{"formula": "hexagonal NiP", "sg": "#194", "case": "using the NiAs cell parameters", "xc": "AM05", "remark": "without LO-TO splitting", "ω_max(Γ) [cm^-1]": 301}
{"formula": "rhombohedral MgZn₄S₄Se", "sg": "#160", "xc": "LDA", "harmonic average of the effective mass of holes over crystal directions [m_0]": 0.392}
{"formula": "monoclinic Mg₂SnGeO₆", "sg": "#8", "case": "-1.5% biaxial strain parallel to (100)", "xc": "PET-OMat-S (machine-learned potential)", "atomic volume [Å^3/atom]": 12.1}
{"formula": "cubic BiScO₃", "sg": "#221", "xc": "PBEsol", "atomic volume [Å^3/atom]": 13.0, "experiment": "BiScO3 (C2): volume = 13.73 Å³/atom (diffraction)"}
{"formula": "tetragonal HfZrTi₂O₈", "sg": "#82", "case": "+1.5% biaxial strain parallel to (001)", "xc": "PBE", "lattice strain Δd/d_0 of the (001) planes [%]": -1.137}
{"formula": "Ag3Cu3Sn2", "sg": "Pmm2", "xc": "WC+SOC", "density of states N(E) averaged over approximately E_F ± 0.2 eV [states/eV per atom]": 0.276}
{"formula": "trigonal Li₅AgCl₆", "sg": "#164", "xc": "HSE06@PBE", "calculated lowest direct band-gap energy E_dir [eV]": 5.062}
{"formula": "HfGeSi2O8", "sg": "P3m1", "case": "at 3 GPa", "xc": "r2SCAN", "atomic volume [Å^3/atom]": 20.2}
{"formula": "monoclinic Al₈As₇Sb", "sg": "#6", "case": "+2% biaxial strain parallel to (001)", "xc": "PBEsol", "remark": "doubtful", "ε_s": 12.2}
{"formula": "Sn4SSe3", "sg": "Imma", "xc": "r2SCAN+rVV10", "remark": "doubtful: it includes the strain energy of another functional's geometry", "formation energy from the elements [eV atom⁻¹]": -0.48}
{"formula": "orthorhombic TiSi", "sg": "#65", "case": "-2.4% biaxial strain parallel to (100)", "xc": "PBEsol", "a [Å]": 3.730, "length of lattice vector b [Å]": 4.027, "unit-cell edge length c [Å]": 3.694, "ρ_calc [g/cm^3]": 4.545, "average nearest-neighbor distance [Å]": 2.625, "shortest Si–neighbor distance in the first coordination shell [Å]": 2.625, "experiment": "unstrained TiSi (orthorhombic, Pnma): density = 4.34 g/cm³ (printed as specific gravity)"}
{"formula": "trigonal Se", "sg": "P3221", "xc": "r2SCAN", "remark": "doubtful: it relaxed to a cell whose proportions differ from the given one's by over 8%", "calculated lowest direct band-gap energy E_dir [eV]": 1.511, "experiment": "smallest direct gap = 1.95 eV (at an unstated temperature)"}
{"formula": "cubic Cs₂LiBiCl₆", "sg": "#225", "xc": "PBEsol", "ρ_calc [g/cm^3]": 3.998, "average nearest-neighbor distance [Å]": 2.798, "a [Å]": 10.49, "avg. NN distance at the Bi site (6 neighbors) [Å]": 2.691}
{"formula": "tetragonal CsAgF₂", "sg": "#123", "xc": "PBE+D3", "formation energy from the elements [eV atom⁻¹]": -1.84}
{"formula": "K3NaCr2O8", "sg": "P-3m1", "case": "at 3 GPa", "xc": "PBE", "lowest zone-center optical phonon frequency (negative if imaginary) [cm^-1]": 33.96}
{"formula": "hexagonal Ga₂SeS", "sg": "#186", "case": "-1% biaxial strain parallel to (0001)", "xc": "r2SCAN+D3(BJ)", "a [Å]": 3.629, "unit-cell edge length c [Å]": 15.86, "ρ_calc [g/cm^3]": 4.598, "average nearest-neighbor distance [Å]": 2.381, "shortest Ga–neighbor distance in the first coordination shell [Å]": 2.343, "maximum first-shell bond length around gallium [Å]": 2.430}
{"formula": "tetragonal SrCuNiAs₂", "sg": "#119", "case": "+2.25% biaxial strain parallel to (110)", "xc": "PBE", "density of states N(E) averaged over approximately E_F ± 0.2 eV [states/eV per atom]": 0.472}
{"formula": "trigonal NbMoS₃Se", "sg": "#156", "case": "at p = 6 GPa", "xc": "optB88-vdW", "remark": "doubtful", "density of states N(E) averaged over approximately E_F ± 0.4 eV [states/eV per atom]": 0.364}
{"formula": "monoclinic TaNb₃Se₈", "sg": "#10", "case": "[100] axis strained uniaxially by +1.5%", "xc": "r2SCAN", "atomic volume [Å^3/atom]": 22.7}
{"formula": "rhombohedral Co₇NiSi₈", "sg": "#146", "xc": "PET-OMat-S (machine-learned potential)", "formation energy from the elements [eV atom⁻¹]": -0.60}
{"formula": "monoclinic HfZr₅C₃N₃", "sg": "#8", "case": "using the HfTi₅C₃N₃ cell parameters", "xc": "WC", "density of states N(E) averaged over approximately E_F ± 0.4 eV [states/eV per atom]": 0.203}
{"formula": "monoclinic W₂TiRuO₈", "sg": "#10", "case": "+2% biaxial strain parallel to (001)", "xc": "PBEsol", "density of states N(E) averaged over approximately E_F ± 0.4 eV [states/eV per atom]": 0.455, "strain energy [meV atom⁻¹]": 6.425, "direction-averaged in-plane stress σ_ip (positive for tension) [GPa]": 4.685}
{"formula": "tetragonal Lu₂ScAlO₆", "sg": "#87", "xc": "PBE", "remark": "doubtful", "harmonic average of the effective mass of holes over crystal directions [m_0]": 1.079}
{"formula": "WSTe", "case": "2D form", "xc": "RPBE", "calculated lowest direct band-gap energy E_dir [eV]": 1.313}